Computed values

We ran HSE on tetragonal Sc$_2$Sr$_3$O$_6$ (I4/mmm) and found that its unit cell dimension a is 4.061 Å, its c lattice constant is 20.12 Å, its density is 4.492 g/cc and its ⟨d$_{NN}$⟩ is 2.138 Å. When NbV2Se4Te2 (P3m1) (no spin) is calculated with rev-vdW-DF2, the unit cell dimension a is 3.399 Å, the c lattice constant is 20.21 Å, the density is 6.290 g/cc and the ⟨d$_{NN}$⟩ is 2.602 Å. When trigonal ordered Mg$_{0.25}$Cd$_{0.75}$S$_{0.25}$Se$_{0.75}$ (P3m1) (-4.5% biaxial strain parallel to (0001)) is calculated with HSE, the unit cell dimension a is 4.079 Å, the c lattice constant is 14.44 Å, the density is 5.032 g/cc, the ⟨d$_{NN}$⟩ is 2.552 Å, the shortest S–neighbor distance in the first coordination shell is 2.525 Å and the longest S–X distance (X = first-shell neighbor) is 2.532 Å. We ran r²SCAN on tetragonal Np (neptunium) (P4/nmm) (+1.2% biaxial strain parallel to (001)) and found that its unit cell dimension a is 4.625 Å, its c lattice constant is 3.438 Å, its density is 21.40 g/cc, its ⟨d$_{NN}$⟩ is 2.540 Å, its shortest Np–neighbor distance in the first coordination shell is 2.540 Å and its longest Np–X distance (X = first-shell neighbor) is 2.540 Å. When unstrained Np (β (Ad), P4/nmm) is measured, a = 4.9, c = 3.39 Å (form stable at 278-540 C). When unstrained Np (β, tetragonal, P4/nmm) is measured, the density is 19.36 g/cm³ (phase stable at 280-576 C, X-ray density). We ran r²SCAN on MAX-phase GaMo$_2$C (uniaxial strain ε = -0.8% along [0001]) and found that its unit cell dimension a is 3.074 Å, its c lattice constant is 12.97 Å, its density is 8.561 g/cc, its ⟨d$_{NN}$⟩ is 2.273 Å, its shortest Ga–neighbor distance in the first coordination shell is 2.742 Å and its longest Ga–X distance (X = first-shell neighbor) is 3.074 Å. In the lab, unstrained GaMo2C (MAX phase, P63/mmc) shows a = 3.01, c = 13.18 Å. In the lab, unstrained GaMo2C (P63/mmc) shows a density of 8.79 g/cm³ (theoretical density from lattice parameters). We ran r²SCAN on A15 Mo$_3$Ge (Pm-3n) (at 4.5 GPa) and found that its unit cell dimension a is 4.912 Å, its density is 10.10 g/cc, its ⟨d$_{NN}$⟩ is 2.529 Å, its shortest Ge–neighbor distance in the first coordination shell is 2.746 Å, its longest Ge–X distance (X = first-shell neighbor) is 2.746 Å and its ΔV/V$_0$ is -1.695 %. In experiments on Mo3Ge (Pm-3n) at ambient pressure, a = 4.933 Å (polycrystal). In experiments on Mo3Ge (cubic, Pm-3n) at ambient pressure, the density is 9.7 g/cm³. We ran r²SCAN on orthorhombic Ga$_2$InPdLa (Imm2) and found that its unit cell dimension a is 4.376 Å, its cell length b is 4.486 Å, its c lattice constant is 11.03 Å, its density is 7.664 g/cc, its ⟨d$_{NN}$⟩ is 2.672 Å and its shortest In–neighbor distance in the first coordination shell is 2.635 Å. We ran r²SCAN on tetragonal CoSn$_2$ (cobalt distannide) (I4/mcm) (uniaxial strain ε = -2.25% along [001]) and found that its unit cell dimension a is 6.347 Å, its c lattice constant is 5.310 Å, its density is 9.204 g/cc, its ⟨d$_{NN}$⟩ is 2.694 Å, its shortest Co–neighbor distance in the first coordination shell is 2.655 Å and its longest Co–X distance (X = first-shell neighbor) is 2.713 Å. Experiment gives unstrained CoSn2 (C16, I4/mcm) a = 6.363, c = 5.456 Å. We ran HSE06+D3 on triclinic C$_{12}$H$_{12}$N$_2$Te$_2$ (P-1) (at 1 GPa) and found that its unit cell dimension a is 6.595 Å, its cell length b is 7.446 Å, its c lattice constant is 7.524 Å, its density is 2.422 g/cc, its ⟨d$_{NN}$⟩ is 1.215 Å and its shortest C–neighbor distance in the first coordination shell is 1.081 Å. We ran r²SCAN on orthorhombic ordered Cd$_{0.5}$Hg$_{0.5}$Se$_{0.25}$Te$_{0.75}$ (Amm2) and found that its unit cell dimension a is 4.583 Å, its cell length b is 9.169 Å, its c lattice constant is 12.89 Å, its density is 6.670 g/cc and its ⟨d$_{NN}$⟩ is 2.757 Å. We ran GGA-PBEsol on cubic caesium lead bromide and found that its unit cell dimension a is 5.866 Å, its density is 4.770 g/cc, its ⟨d$_{NN}$⟩ is 3.176 Å, its shortest Cs–neighbor distance in the first coordination shell is 4.148 Å and its longest Cs–X distance (X = first-shell neighbor) is 4.148 Å. Experimentally, it has a = 5.874 Å (cubic perovskite). Experimentally, CsPbBr3 (orthorhombic, Pnma) has a density of 4.87 g/cm³ (300 K). We ran r²SCAN on In4AlN4As (R3m) (-1.2% uniaxial strain along [0001]) and found that its unit cell dimension a is 3.565 Å, its c lattice constant is 44.90 Å, its density is 6.220 g/cc, its ⟨d$_{NN}$⟩ is 2.127 Å, its shortest Al–neighbor distance in the first coordination shell is 1.857 Å and its longest Al–X distance (X = first-shell neighbor) is 2.115 Å. When TaNbAgCo3 (R3m) is calculated with r²SCAN, the unit cell dimension a is 4.858 Å. We ran r²SCAN on orthorhombic PtPdRb$_2$O$_4$ (Amm2) (+2.4% biaxial strain parallel to (100)) and found that its unit cell dimension a is 5.958 Å, its cell length b is 4.886 Å, its c lattice constant is 12.34 Å, its density is 4.960 g/cc, its ⟨d$_{NN}$⟩ is 2.200 Å and its shortest O–neighbor distance in the first coordination shell is 1.965 Å. When monoclinic TlAgRb$_2$F$_6$ (C2/m) (uniaxial strain ε = +2% along [100]) is calculated with HSE, the unit cell dimension a is 11.32 Å, the cell length b is 6.338 Å, the c lattice constant is 6.518 Å, the density is 5.261 g/cc, the ⟨d$_{NN}$⟩ is 2.330 Å and the shortest F–neighbor distance in the first coordination shell is 2.170 Å. We ran r2SCAN+rVV10 on triclinic SnPbTe$_2$ (P-1) and found that its unit cell dimension a is 8.127 Å, its cell length b is 8.130 Å, its c lattice constant is 9.061 Å, its density is 7.331 g/cc and its ⟨d$_{NN}$⟩ is 2.959 Å. We ran HSE on SnSi4O9 (C2) (at 6 GPa) and found that its unit cell dimension a is 6.958 Å, its cell length b is 10.90 Å, its c lattice constant is 4.320 Å, its density is 4.163 g/cc, its ⟨d$_{NN}$⟩ is 1.668 Å and its shortest O–neighbor distance in the first coordination shell is 1.595 Å. When rhombohedral Nb$_2$Ta$_3$V$_2$C$_7$ (R3m) (uniaxial strain ε = +1.6% along [0001]) is calculated with r²SCAN, the unit cell dimension a is 3.105 Å, the c lattice constant is 53.71 Å, the density is 10.16 g/cc, the ⟨d$_{NN}$⟩ is 2.186 Å, the shortest V–neighbor distance in the first coordination shell is 2.128 Å and the longest V–X distance (X = first-shell neighbor) is 2.167 Å. We ran HSE06+D3 on hexagonal SbSeCl (P6$_3$mc) and found that its unit cell dimension a is 3.973 Å, its c lattice constant is 12.54 Å, its density is 4.573 g/cc and its ⟨d$_{NN}$⟩ is 2.790 Å. When InYS2 (Cmme) is calculated with r²SCAN, the unit cell dimension a is 6.979 Å, the cell length b is 14.89 Å, the c lattice constant is 3.504 Å, the density is 4.886 g/cc and the ⟨d$_{NN}$⟩ is 2.914 Å. When tetragonal FeMnGe$_2$ (P4/mmm) (P4/mmm-ordered, unlike-pair fraction 33%) is calculated with GGA-PBEsol, the unit cell dimension a is 4.059 Å, the c lattice constant is 2.876 Å, the density is 8.973 g/cc and the ⟨d$_{NN}$⟩ is 2.485 Å. We ran rev-vdW-DF2 on trigonal ordered W$_{0.25}$Mo$_{0.75}$Se$_{0.75}$Te$_{1.25}$ (P3m1) (+1.5% biaxial strain parallel to (0001)) and found that its unit cell dimension a is 3.499 Å, its c lattice constant is 27.18 Å, its density is 7.761 g/cc, its ⟨d$_{NN}$⟩ is 2.654 Å, its shortest W–neighbor distance in the first coordination shell is 2.730 Å and its longest W–X distance (X = first-shell neighbor) is 2.732 Å. When trigonal LiRbGeF$_6$ (P312) is calculated with HSE, the unit cell dimension a is 5.192 Å, the c lattice constant is 6.078 Å, the density is 3.266 g/cc, the ⟨d$_{NN}$⟩ is 1.946 Å, the shortest Li–neighbor distance in the first coordination shell is 2.054 Å and the longest Li–X distance (X = first-shell neighbor) is 2.054 Å. When Bi2Sb2SeTe5 (Cm) is calculated with r2SCAN+D3(BJ), the unit cell dimension a is 7.445 Å, the cell length b is 4.299 Å, the c lattice constant is 20.60 Å, the density is 6.994 g/cc, the ⟨d$_{NN}$⟩ is 3.022 Å and the β angle of the conventional unit cell is 96.93 deg. We ran r²SCAN on Pt2Al (Pmma) (-3% biaxial strain in the (100) plane) and found that its unit cell dimension a is 16.92 Å, its cell length b is 3.807 Å, its c lattice constant is 5.299 Å, its density is 16.24 g/cc, its ⟨d$_{NN}$⟩ is 2.555 Å and its shortest Al–neighbor distance in the first coordination shell is 2.478 Å. In experiments on Pt2Al (Pmma), a = 16.297, b = 3.921, c = 5.439 Å (on the paper's own axes). When tetragonal Mo$_4$Ti$_3$ (I4/mmm) (+0.8% biaxial strain parallel to (001)) is calculated with r²SCAN, the unit cell dimension a is 3.167 Å, the c lattice constant is 22.50 Å, the density is 7.764 g/cc, the ⟨d$_{NN}$⟩ is 2.712 Å, the shortest Ti–neighbor distance in the first coordination shell is 2.730 Å and the longest Ti–X distance (X = first-shell neighbor) is 3.421 Å. When 1T-PdSe2 (P-3m1) is calculated with r2SCAN+D3(BJ), the unit cell dimension a is 3.748 Å, the c lattice constant is 4.864 Å, the density is 7.420 g/cc, the ⟨d$_{NN}$⟩ is 2.521 Å and the shortest Pd nearest-neighbor distance is 2.521 Å. Experimentally, PdSe2 (distorted pyrite-type orthorhombic, Pbca) has a density of 6.77 g/cm³. We ran GGA-PBEsol on Co3Pt (P-6m2) and found that its unit cell dimension a is 2.593 Å, its c lattice constant is 8.139 Å, its density is 13.03 g/cc and its ⟨d$_{NN}$⟩ is 2.461 Å. We ran GGA-PBEsol on hexagonal AlFe$_3$Ge$_2$ (P6/mmm) (spin-polarized, FM) and found that its unit cell dimension a is 4.951 Å, its c lattice constant is 3.925 Å, its density is 6.772 g/cc and its ⟨d$_{NN}$⟩ is 2.436 Å. We ran GGA-PBEsol on rhombohedral Cr$_3$N$_2$ (R-3c) and found that its unit cell dimension a is 4.654 Å, its c lattice constant is 14.11 Å, its density is 6.927 g/cc and its ⟨d$_{NN}$⟩ is 1.903 Å. When monoclinic sodium nickel dioxide (+0.75% biaxial strain parallel to (001)) is calculated with r²SCAN, the unit cell dimension a is 5.365 Å, the cell length b is 2.850 Å, the c lattice constant is 5.525 Å, the density is 4.793 g/cc, the ⟨d$_{NN}$⟩ is 2.006 Å and the shortest Na–neighbor distance in the first coordination shell is 2.310 Å. As measured, NaNiO2 (C2/m) has a = 5.321, b = 2.844, c = 5.582 Å (powder diffraction, on the paper's own axes). As measured, unstrained NaNiO2 (monoclinic low-temperature form, C2/m) has a density of 4.72 g/cm³. When orthorhombic C$_3$H$_{20}$N$_4$S$_{10}$ (Fmm2) is calculated with HSE06+D3, the unit cell dimension a is 8.131 Å, the cell length b is 20.11 Å, the c lattice constant is 12.59 Å, the density is 1.397 g/cc and the ⟨d$_{NN}$⟩ is 1.274 Å.